Simulation summary

Task: estimate the r2SCAN+rVV10 result for Ti3C2Bi2 [R-3m, No. 166].
Answer: cell volume per atom 17 Å³/atom

Q: What does r²SCAN give for KGdSiO4 [Pnma, No. 62]?
A: The cell volume per atom is 15 Å³/atom.

Q: What does r²SCAN give for InTa6C3Se6 [P-31m, No. 162]?
A: The cell volume per atom is 20 Å³/atom.

Task: estimate the r²SCAN result for Li2Mg2Hf3N6 [R-3m, No. 166].
Answer: cell volume per atom 11 Å³/atom

Task: estimate the r²SCAN result for Ge2MoO7 [Cm].
Answer: cell volume per atom 17 Å³/atom

Task: estimate the r²SCAN result for Ba2Ca3Si2N6 [C2/m, No. 12].
Answer: cell volume per atom 16 Å³/atom

Task: estimate the r²SCAN result for TaTc24Sn4 [I-43m, No. 217] (no spin).
Answer: cell volume per atom 15 Å³/atom

Experiment gives Ba2MnMoO6 (Fm-3m) a volume of 13.69 Å³/atom (diffraction).
Task: estimate the r2SCAN+U result for double perovskite Ba2MnMoO6 [Fm-3m, No. 225].
Answer: cell volume per atom 14 Å³/atom

Task: estimate the HSE result for Na7Pr16CuGeRu7O48 [P-1, No. 2].
Answer: cell volume per atom 13 Å³/atom

Task: estimate the r2SCAN+rVV10 result for VSbO5 [P4_12_12, No. 92].
Answer: cell volume per atom 15 Å³/atom

Q: What does r2SCAN+U give for YNiF5 [C2/c, No. 15]?
A: The cell volume per atom is 14 Å³/atom.

Q: What does r2SCAN+rVV10 give for Ag2MgSiO4 [Pc, No. 7]?
A: The cell volume per atom is 13 Å³/atom.

Task: estimate the r2SCAN+U result for BaSr7Cu4(NO4)(AsO4)7 [Pm, No. 6].
Answer: cell volume per atom 15 Å³/atom

Q: What does r²SCAN give for ordered Ta0.5Nb1.5O3 [R-3, No. 148]?
A: The cell volume per atom is 14 Å³/atom.

Task: estimate the r²SCAN result for Y6Hf5N9 [R-3m, No. 166].
Answer: cell volume per atom 14 Å³/atom

Q: What does HSE give for WMoTeSe3 [Cm, No. 8]?
A: The cell volume per atom is 24 Å³/atom.

Q: What does r2SCAN+rVV10 give for (CO2)(TeF6) [Cmmm, No. 65]?
A: The cell volume per atom is 14 Å³/atom.

Q: What does r²SCAN give for InMo3O6 [P-1, No. 2]?
A: The cell volume per atom is 14 Å³/atom.

Task: estimate the r2SCAN+rVV10 result for Pb3Se2S [Cmcm, No. 63].
Answer: cell volume per atom 28 Å³/atom

Q: What does r²SCAN give for CdBe2S3 [Cmc2_1, No. 36]?
A: The cell volume per atom is 17 Å³/atom.

Task: estimate the r²SCAN result for Ba3Sr4Ge13 [P2_1/m, No. 11].
Answer: cell volume per atom 27 Å³/atom

Task: estimate the r²SCAN result for LuGaO3 [P63cm].
Answer: cell volume per atom 12 Å³/atom

Q: What does r²SCAN give for ReB [Pnma]?
A: The cell volume per atom is 10 Å³/atom.

Task: estimate the r²SCAN result for BaAc2O4 [R-3m, No. 166].
Answer: cell volume per atom 19 Å³/atom